Crystal & Symmetry & System & experiment & Theory & Energy of formation [eV/atom] \\
\hline
BiMnVO5 (bismuth manganese vanadium oxide) & P-1, triclinic & - & - & r2SCAN+U & -2.08 \\
(FexRh1−x)2MnAl (x = 0.75) & I4mm, tetragonal & statistically disordered mixed crystal & - & DFT (r2SCAN) & -0.24 \\
(GaxAl1−x)2Se3 (x = 0.95) & Cc, monoclinic & statistically disordered mixed crystal & - & DFT (r2SCAN) & -0.72 \\
tetradymite-type Hf2PTe2 & - & - & - & r2SCAN+rVV10 & -1.18 \\
MnxCo1−xSn2 (x = 0.25) & I4/mcm, tetragonal & statistically disordered mixed crystal & - & DFT (r2SCAN) & 0.10 \\
Zr2.5Sc2.5Si3 & P63/mcm & random alloy & - & DFT (r2SCAN) & -0.83 \\
BaIrF6 (barium iridium fluoride) & R-3, rhombohedral & - & - & DFT (r2SCAN) & -2.73 \\
CuInxAl1−xTe2 (x = 0.35) & I-42d, tetragonal & statistically disordered mixed crystal & - & r2SCAN+rVV10 & -0.37 \\
LiSbAt4 & C2/m, monoclinic & - & - & r2SCAN+rVV10 & -0.53 \\
SrTi(AsO4)2 & C2/m, monoclinic & - & - & DFT (r2SCAN) & -2.27 \\
Bi2Fe1.5Al2.5O9 & Pbam, orthorhombic & statistically disordered mixed crystal & - & r2SCAN+U & -2.30 \\
MnIr0.75Ga0.25 & P4/mmm & random alloy & - & DFT (r2SCAN) & -0.46 \\
EuOBr & P4/nmm, tetragonal & - & - & r2SCAN+rVV10 & -2.75 \\
K(H2S)(SH) & Cmc2_1, orthorhombic & - & - & r2SCAN+rVV10 & -0.52 \\
orthorhombic LaFeO3 & Pnma & - & formation enthalpy -1374 kJ/mol (298 K) & r2SCAN+U & -2.85 \\
Sr2CoIrSi2 (strontium cobalt iridium silicide) & P-4m2, tetragonal & - & - & r2SCAN+rVV10 & -0.61 \\
orthorhombic CuTe & - & - & formation enthalpy -23.5 kJ/mol (give or take 0.016, at 298 K, from the electromotive force of cells) & r2SCAN+rVV10 & -0.07 \\
ZnGe0.75Si0.25As2 & I-42d & random alloy & - & DFT (r2SCAN) & -0.24 \\
CuAl0.233Sc0.767O2 & R-3m & random alloy & - & DFT (r2SCAN) & -2.49 \\
PdAs2O6 & P-31m, trigonal & - & - & DFT (r2SCAN) & -1.09 \\
Co1−xRex (x = 0.25) & P6_3/mmc, hexagonal & statistically disordered mixed crystal & - & DFT (r2SCAN) & 0.15 \\
MoSeTe & P6_3/mmc, hexagonal & statistically disordered mixed crystal & - & r2SCAN+rVV10 & -0.52 \\
Cu2Hg0.25Fe0.75SiS4 & Pmn2_1, orthorhombic & statistically disordered mixed crystal & - & DFT (r2SCAN) & -0.55 \\
Au2O3 & Fdd2 & - & formation enthalpy -12.98 kJ/mol, or -0.02691 eV/atom (298 K) & DFT (r2SCAN) & -0.14 \\